| compound | space group | case | method | remark | average volume per atom [Å^3/atom] | expt. |
|---|---|---|---|---|---|---|
| Co₆LiZnGa₄ | I4/mmm, No. 139 | +0.5% biaxial strain in the (100) plane | HSE06 | - | 11.4 | - |
| C₁₂H₃₆Cl₁₂O₆S₆Tc₃ | P1̄, No. 2 | at 3 GPa | rVV10 | - | 11.4 | - |
| ZrAu₄ | I4/m, No. 87 | - | PBEsol | - | 17.5 | - |
| PdNi5Te6Se2 | R3m | at 2 GPa | PET-OMat-S (machine-learned potential) | - | 21.0 | - |
| RuSn₄ | P3₁21, No. 152 | - | PET-OMat-S (machine-learned potential) | - | 23.8 | - |
| C₂H₈INOGe | P1̄, No. 2 | at 4.5 GPa | r²SCAN+D3(BJ) | - | 9.8 | - |
| BaPbSn₂O₆ | Amm2, No. 38 | +0.5% biaxial strain in the (001) plane | PET-OMat-S (machine-learned potential) | - | 14.6 | - |
| ordered Cu₂Si₀.₅Ge₀.₅Te₃ | Cm, No. 8 | -0.8% biaxial strain in the (100) plane | HSE06 | - | 26.4 | - |
| LiSeAsS | Cm, No. 8 | - | PBEsol | - | 19.6 | - |
| NaScS₂ | R3̄m, No. 166 | -1.5% uniaxial strain along [11-20] | optPBE-vdW | - | 20.2 | - |
| Mg₃P₂O₈ | Cmce, No. 64 | -2% biaxial strain in the (001) plane | PET-MAD-S 1.6 (machine-learned potential) | - | 9.6 | unstrained Mg3P2O8 (P21/c): volume 12.18 Å³/atom (diffraction) |
| fluorite-type plumbic oxide | - | - | PBEsol+D3(BJ) | - | 12.3 | PbO2 (P42/mnm): volume 13.87 Å³/atom (diffraction) |
| CaAg₂SnTe₄ | I4̄2m, No. 121 | - | PBEsol | - | 34.7 | - |
| LaNi₂N₄ | I4₁/a, No. 88 | - | r2SCAN | - | 11.6 | - |
| Sc6Bi2SbTe3 | C2/m | - | r2SCAN | - | 26.1 | - |
| MgVF6 | C2/m | -2% biaxial strain in the (100) plane | MACE-MPA-0+D3(BJ) (machine-learned potential) | - | 13.9 | - |
| Nb₂Co₃Al₃ | P4mm, No. 99 | +1.5% uniaxial strain along [110] | PET-MAD-S 1.6 (machine-learned potential) | - | 13.7 | - |
| MgCd2ZnTe4 | P-42m | - | AM05 | - | 32.5 | - |
| ScTi₂B₆ | P6/mmm, No. 191 | - | HSE06 | - | 8.9 | - |
| TaW3SSe7 | P3m1 | -0.5% uniaxial strain along [11-20] | rev-vdW-DF2 | - | 20.6 | - |
| YCo₂Ge₂ | I4/mmm, No. 139 | - | PBEsol | - | 15.2 | - |
| Ca₂MnO₃ | Immm, No. 71 | - | rigid-ion Morse (force field) | - | 12.8 | - |
| C₇H₆Cl₄N₂O₂ | Cc, No. 9 | at 8 GPa | PET-OMat-S+D3(BJ) (machine-learned potential) | - | 10.1 | C7H6Cl4N2O2 (Cc) at ambient pressure: volume 13.28 Å³/atom (295 K, diffraction) |
| ZnNbVO6 | Cm | -2% uniaxial strain along [100] | r2SCAN | - | 11.5 | - |
| MnCoC₂ | Amm2, No. 38 | at 6 GPa | r2SCAN | - | 8.8 | - |
| MoRuCo₄ | F4̄3m, No. 216 | - | LDA | doubtful | 11.1 | - |
| dibismuth triselenide | C2/m, No. 12 | at 2 GPa | r²SCAN+D3(BJ) | - | 26.9 | Bi2Se3 (R-3m) at ambient pressure: volume 28.38 Å³/atom (diffraction) |
| Tl2CdTiS4 | I-42m | - | TM | - | 24.0 | - |
| Cu₂CdTiSe₄ | Pmm2, No. 25 | - | PBEsol | - | 22.9 | - |
| CdMg3Zn4Se8 | P3m1 | - | CAM-B3LYP+SOC | - | 25.0 | - |
| PtS₂F₂ | C2/m, No. 12 | at 4.5 GPa | rev-vdW-DF2 | - | 16.7 | - |
| fluorotribromomethane | Pnma, No. 62 | - | r²SCAN+D3(BJ) | - | 26.1 | - |